Simulation summary

According to DFT-PBEsol, Mg3Zn2Se2Te3 (space group R3m) (+1% biaxial strain in the (10-10) plane) (remark: doubtful) has a static dielectric constant κ of 9.6. At the rVV10 level, TiPt$_{2}$S$_{3}$Se$_{3}$ (space group Cm) (remark: doubtful) shows an electron band mass of 0.50 m0. According to DFT (r2SCAN), Ba2MgS3 (space group Immm) has a computed direct gap E$_{g}$,dir of 2.607 eV. According to DFT (r2SCAN), ScAg$_{5}$Si (space group P4/mmm) has an e-ph resistivity at 300 K (I ∥ ab) of 21.70 micro-ohm cm, a phonon-limited resistivity along the c axis at 300 K of 24.98 micro-ohm cm, an electron-phonon coupling constant λ of 0.524 and an electron mean free path at 300 K of 5.500 nm. According to EAM (force field), PtPdNi$_{4}$ (space group F-43m) has a volume per atom of 12.1 Å³ per atom. At the r2SCAN+SOC level, Hf$_{3}$TaAl$_{2}$ (space group P-3m1) shows a N(E) within ~0.4 eV of E$_{F}$ of 0.744 states/eV per atom. According to hybrid DFT (HSE06), HfCu$_{2}$Al (space group P6$_{3}$/mmc) has a N(E) within ~0.2 eV of E$_{F}$ of 0.231 states/eV per atom. According to PET-MAD-S 1.6 (machine-learned potential), Au$_{3}$In (space group P6$_{3}$/mmc) has a volume per atom of 18.6 Å³ per atom. In the lab, Au3In (Pmmn) shows a volume of 17.98 Å³/atom (diffraction). At the DFT-PBEsol level, CsAlSeS (space group Ama2) shows a computed bandgap energy of 3.01 eV. At the DFT (r2SCAN) level, CaAsN (space group P2$_{1}$/m) shows a formation energy of -0.82 eV per atom. According to hybrid DFT (HSE06), Pb2Sn2MgTe5 (space group R3m) has a formation energy of -0.47 eV per atom. According to DFT-PBEsol, La$_{2}$PtCuZn$_{4}$ (space group Amm2) has a N(E) within ~0.2 eV of E$_{F}$ of 0.466 states/eV per atom, an arithmetic mean of the Voigt and Reuss shear moduli of 30.66 GPa, a polycrystalline Young's modulus (Hill) of 82.07 GPa, a Poisson's ratio (Hill) of 0.339, a longitudinal acoustic velocity (polycrystalline average) of 3.780 km/s and a polycrystalline shear wave velocity of 1.868 km/s.